DFT results

## lanthanum bismuth aluminum oxide (LaBiAl2O6) [P4/nbm, tetragonal]
PBE results
electron band mass: 0.61 mₑ

## aluminum strontium vanadium oxide (AlSr2VO6) [P4/mmm, tetragonal]
PBE results
DOS within ~0.2 eV of E_F: 0.090 states/eV per atom

## AlSbO2Se2 [Cmmm]
TPSS results
remark: doubtful: it includes the strain energy of another functional's geometry
ΔE_f: -1.01 eV/atom

## GeSb2Te4 [I-4m2, tetragonal]
MACE-MPA-0 (machine-learned potential) results
cell volume per atom: 32.1 Å³ per atom

## ordered Na0.5Li0.5S [P63/mmc, hexagonal], +2.25% biaxial (0001) strain at constant perpendicular cell length
HSE06 results
calculated band gap: 2.12 eV

## CrI2 [P21]
PBE+D3(BJ) results
magnetization M: 0.00 μ_B/atom

## Sn2GeSeTe2 [P3m1, trigonal], +1% (0001) biaxial strain
LDA results
cell volume per atom: 27.8 Å³ per atom

## ordered Ga0.5Al0.5Bi [P3m1, trigonal]
PET-OMat-S (machine-learned potential) results
elastic stiffness coefficient c44: 16.67 GPa
ν_VRH: 0.267
longitudinal wave velocity of the polycrystalline aggregate: 3.133 km/s
transverse sound velocity v_t of the polycrystalline aggregate: 1.766 km/s
Debye temperature from elastic constants: 180.9 K

## Ta-W-Mo compound TaW2Mo2 [C2/m, monoclinic], -0.8% (001) biaxial strain
PET-OMat-S (machine-learned potential) results
cell volume per atom: 16.2 Å³ per atom

## Fe-Co-Pt compound Fe5Co6Pt [Pmmm, orthorhombic]
LDA results
DOS within ~0.4 eV of E_F: 1.052 states/eV per atom
spin polarization near the Fermi level: -36.74 %
largest single-site spin moment (m_max): 2.588 Bohr magnetons

## platinum sulfide (PtS2) [P-3m1, trigonal], uniaxially strained by +3% along [1-100], zero transverse strain
MACE-MPA-0+D3(BJ) (machine-learned potential) results
remark: doubtful: it relaxed to a cell whose proportions differ from the given one's by over 8%
strain energy per atom: 9.167 meV atom⁻¹
uniaxial stress (tension positive): 5.228 GPa

## TlCsAs2F12 [P-1, triclinic], -3.6% biaxial (001) strain at constant perpendicular cell length
PET-MAD-S 1.6 (machine-learned potential) results
strain energy per atom: 6.225 meV atom⁻¹
mean in-plane stress σ_∥ (positive = tensile): -1.927 GPa

## potassium molybdenum platinum fluoride (K4MoPtF12) [R-3m, rhombohedral]
PET-OMat-S (machine-learned potential) results
min. optical phonon freq. at Γ (imag. as negative): -60.66 1/cm

## Ge3Si11 [Imm2, orthorhombic]
Tersoff (force field) results
cell volume per atom: 20.6 Å³ per atom

## ordered Sn0.5Ge0.5 [C2/m, monoclinic], +2.25% biaxial (001) strain at constant perpendicular cell length
GFN1-xTB (tight binding) results
min. optical phonon freq. at Γ (imag. as negative): 25.70 1/cm

## zinc-blende SiGe [F-43m]
MACE-MPA-0 (machine-learned potential) results
shear modulus (VRH average): 42.90 GPa
aggregate Young's modulus Y (VRH): 108.1 GPa
energy per atom referenced to the Imm2 structure: 11.09 meV atom⁻¹

## ZrTiSi2 [Pmn21]
r²SCAN results
DOS within ~0.2 eV of E_F: 0.272 states/eV per atom

## sodium magnesium lanthanum antimonide (NaMg4LaSb4) [P2/m, monoclinic], using the NaMg4LaBi4 cell parameters
PBEsol+D3(BJ) results
hole eff. mass (directional harmonic avg.): 0.237 mₑ

## ordered HgSe0.5Te0.5 [P3m1, trigonal]
PBEsol results
density: 7.923 g/cm3
average nearest-neighbour interatomic distance: 2.701 Å
length of lattice vector a: 4.477 Å
cell length c: 7.337 Å
⟨d⟩ from the Hg site to its 4 NNs: 2.747 Å

## NbH5 [I4/m]
r²SCAN results
DOS within ~0.2 eV of E_F: 0.289 states/eV per atom

## MgPb2TeO6 [P4/mmm], P4/mmm order with 33% unlike pairs
PBE results
ΔE relative to the Fm-3m configuration: 126.9 meV atom⁻¹

## indium gallium aluminum arsenide (InGaAlAs3) [P3m1, trigonal]
PBEsol results
Debye temperature from elastic constants: 304.4 K

## Mg2Ge3O8 [P63mc]
SevenNet-l3i5 (machine-learned potential) results
cell volume per atom: 10.7 Å³ per atom

## magnesium manganese zinc oxide (Mg3MnZn2O6) [P3m1, trigonal], ordered, space group P3m1, 0% unlike pairs
PBEsol results
length of lattice vector a: 3.281 Å
cell length c: 15.52 Å
density: 4.069 g/cm3
average nearest-neighbour interatomic distance: 1.982 Å

## calcium zinc oxide (CaZn2O3) [C2, monoclinic]
SevenNet-l3i5 (machine-learned potential) results
compression modulus: 102 GPa

## L12 Ni3Pt, using the PtCu3 cell parameters
PBE results
remark: without LO-TO splitting
maximum zone-center phonon frequency (no LO-TO splitting): 210 1/cm

## CaCu5-type Cu5Sr, -2% (0001) biaxial strain
LDA (VWN) results
calculated band gap: 0.00 eV

## wurtzite BeTe [P63mc]
PBEsol results
cell volume per atom: 22.0 Å³ per atom

## strontium zirconium titanium oxide (Sr2ZrTiO6) [Fm-3m, cubic]
r2SCAN+rVV10 results
cell volume per atom: 12.9 Å³ per atom

## tungsten aluminum nitride (W2AlN) [P63/mmc, hexagonal], using the Ti2AlN cell parameters
PBEsol results
DOS at the Fermi level: 0.825 states/eV per atom
elastic stiffness coefficient c11: 190.0 GPa
elastic stiffness coefficient c12: 187.4 GPa
elastic stiffness coefficient c13: 285.0 GPa
elastic stiffness coefficient c33: 342.1 GPa
elastic stiffness coefficient c44: 91.38 GPa

## RbGeBrI2 [Cm, monoclinic]
PBE+D3(BJ) results
electron band mass: 0.26 mₑ

## Au [Fm-3m, cubic]
revPBE results
cell volume per atom: 18.3 Å³ per atom
experiment: volume 16.88 Å³/atom (293 K, diffraction)